First-principles data

SevenNet-0 (machine-learned potential) run on Heusler FeCo2Ge finished: formation energy = -0.21 eV/atom [measured: formation enthalpy = -46.39 kJ/mol (powder, 298 K, high-temperature direct synthesis calorimetry)]